Computed values

Compound & Symmetry & System & experimental value & Functional & Remark & Result \\
\hline
β-cristobalite silica & I$\bar{4}$2d & +1% uniaxial strain along [100] & unstrained SiO2 (P3121): volume = 12.56 Å³/atom (diffraction) & DFT-HSE06 & - & V/N 16 Å³/atom \\
Cu3Ni & P63/mmc & - & Cu0.75Ni0.25 (alloy, Fm-3m): band gap = 0 eV (metallic, no gap) & DFT-PBEsol & - & calculated E$_{g}$ 0.0 eV \\
BaGa2Ge2 & I4/mmm & - & - & DFT-HSE06 & - & single-crystal elastic constant C33 52.66 GPa; single-crystal elastic constant C44 12.17 GPa; Poisson's ratio ν$_{H}$ in the Hill approximation 0.360; polycrystalline longitudinal elastic wave velocity v$_{l}$ 3.315 km s⁻¹; transverse acoustic velocity v$_{T}$ in polycrystalline form 1.550 km s⁻¹; θ$_{D}$ from elastic constants 181.0 K \\
TiTeS & Cm & - & - & HSE06+D3(BJ) & - & formation enthalpy -1.1 eV atom⁻¹ \\
Ir3Ni2 & C2/m & - & - & DFT-PBEsol & - & V/N 13 Å³/atom \\
NbPt & Amm2 & +0.5% uniaxial strain along [001] & - & r2SCAN+SOC & - & V/N 17 Å³/atom \\
vanadium tantalum phosphide (VTaP$_{2}$) & Imm2 & on the lattice of VMoP2 & - & r2SCAN+D3(BJ)-ATM & - & calculated E$_{g}$ 0.0 eV \\
silver magnesium rhodium hydride (AgMgRhH$_{6}$) & F$\bar{4}$3m & - & - & AM05 & - & V/N 8 Å³/atom \\
sodium lithium telluride (NaLiTe) & P4$_{2}$/mmc & - & NaLiTe (Pnma): volume = 25.07 Å³/atom (diffraction) & TPSS & - & V/N 29 Å³/atom \\
ordered Mg$_{0.5}$Zn$_{0.5}$O & R3m & -4.5% uniaxial strain along [11-20], other dimensions held & - & DFT-r2SCAN & - & average distance from each atom to its closest neighbor 1.937 Å; shortest Zn–neighbor distance in the first coordination shell 1.951 Å; longest Zn bond length in the first coordination shell 1.959 Å \\
CuBS$_{2}$ & I$\bar{4}$2d & - & a = 5.044, c = 8.947 Å (powder X-ray diffraction) & DFT-r2SCAN & - & unit-cell edge length a 4.987 Å; c 9.043 Å; density 4.089 g/cm³; average distance from each atom to its closest neighbor 2.027 Å; shortest Cu–neighbor distance in the first coordination shell 2.262 Å; longest Cu bond length in the first coordination shell 2.262 Å \\
tantalum titanium carbide (TaTiC) & P31m & - & - & SevenNet-0 (machine-learned potential) & - & lowest zone-center optical phonon frequency (negative if imaginary) 87.89 cm^-1 \\
Be$_{2}$Mg$_{2}$Se$_{3}$Te & R3m & +2% uniaxial strain along [1-100], other dimensions held & - & DFT-HSE06 & - & calculated E$_{g}$ 2.0 eV \\
TaVPd10 & C2/m & - & - & DFT (LDA) & - & average DOS within approximately ±0.4 eV of the Fermi level 0.790 states/eV per atom; electron spin polarization in an energy window around E$_{F}$ 21.33 %; largest atomic spin magnetic moment 1.116 μB \\
CaCo2Si2 & I4/mmm & - & - & PET-OMat-S (machine-learned potential) & - & formation enthalpy -0.6 eV atom⁻¹ \\
Ta$_{2}$Ti$_{3}$C$_{2}$N$_{3}$ & P3m1 & - & - & DFT-r2SCAN & - & average DOS within approximately ±0.2 eV of the Fermi level 0.468 states/eV per atom; electron spin polarization in an energy window around E$_{F}$ 46.46 %; largest atomic spin magnetic moment 0.548 μB \\
GaAl2P2Sb & Imm2 & - & - & DFT-HSE06 & - & formation enthalpy -0.5 eV atom⁻¹ \\
Ti$_{2}$Rh$_{2}$SbAs & P$\bar{4}$m2 & - & - & DFT-PBEsol & - & bulk elastic modulus 164 GPa \\
ScIrSi3 & I4mm & - & - & DFT-HSE06 & - & average DOS within approximately ±0.2 eV of the Fermi level 0.213 states/eV per atom; Voigt–Reuss–Hill shear modulus 48.61 GPa; E$_{Hill}$ 131.2 GPa; single-crystal elastic constant C11 194.8 GPa; single-crystal elastic constant C12 98.35 GPa; single-crystal elastic constant C13 117.2 GPa \\
Ir-Pd-Pt compound Ir$_{8}$PdPt & P4/m & - & - & DFT (LDA) & - & average DOS within approximately ±0.4 eV of the Fermi level 1.038 states/eV per atom \\
Cu-Rh compound Cu$_{3}$Rh & Immm & - & - & SG4 & - & average DOS within approximately ±0.4 eV of the Fermi level 0.872 states/eV per atom \\
chalcopyrite magnesium silicon phosphide & I$\bar{4}$2d & - & band gap = 2.03 eV (chalcopyrite, 298 K, pseudodirect, E perpendicular to c, photoconductivity) & MN15 & - & calculated direct band gap 3.176 eV \\
Y2Sc2AlN5 & R3m & - & - & BEEF-vdW & - & formation enthalpy -1.6 eV atom⁻¹ \\
C4F12P2 & P-1 & - & - & MS0 & doubtful: it includes the strain energy of another functional's geometry & formation enthalpy -1.3 eV atom⁻¹ \\
cesium gold chloride (Cs$_{5}$AuCl$_{4}$) & I4/mmm & - & - & TASK & - & harmonic mean of the directional hole effective masses 0.959 mₑ \\
beryllium cadmium zinc sulfide (BeCdZn$_{2}$S$_{4}$) & R3m & - & - & MGGAC & - & harmonic mean of the directional hole effective masses 0.644 mₑ \\
Mg-Y-Au-Cd compound MgYAu$_{2}$Cd$_{2}$ & P$\bar{3}$m1 & +1.5% biaxial strain in the (0001) plane & - & MS-PBEl & - & V/N 22 Å³/atom \\
ordered GeS$_{1.5}$Se$_{0.5}$ & Pm & on the lattice of Hf2S3Se & - & rVV10 & - & lowest zone-center optical phonon frequency (negative if imaginary) 71.41 cm^-1 \\
LiBaScAs2 & I-4m2 & - & - & MACE-MPA-0 (machine-learned potential) & - & Voigt–Reuss–Hill shear modulus 18.24 GPa; E$_{Hill}$ 47.85 GPa; single-crystal elastic constant C11 85.47 GPa; single-crystal elastic constant C12 22.48 GPa; single-crystal elastic constant C13 28.76 GPa; single-crystal elastic constant C33 55.60 GPa \\
Al$_{3}$P$_{2}$Sb & P3m1 & -2.4% uniaxial strain along [11-20], other dimensions held & - & r2SCAN0 & - & calculated E$_{g}$ 1.4 eV \\
Ti$_{3}$Ta$_{2}$NbV$_{3}$Ru$_{3}$ & Cmm2 & - & - & PET-OMat-S (machine-learned potential) & - & Voigt–Reuss–Hill shear modulus 72.14 GPa; E$_{Hill}$ 191.6 GPa; Poisson's ratio ν$_{H}$ in the Hill approximation 0.328; polycrystalline longitudinal elastic wave velocity v$_{l}$ 5.451 km s⁻¹; transverse acoustic velocity v$_{T}$ in polycrystalline form 2.758 km s⁻¹; θ$_{D}$ from elastic constants 370.1 K \\
Nb-Mo compound NbMo$_{2}$ & Cmcm & - & - & PET-OMAD-S (machine-learned potential) & without LO-TO splitting & highest phonon wavenumber at q = 0 (without LO–TO splitting) 255 cm^-1 \\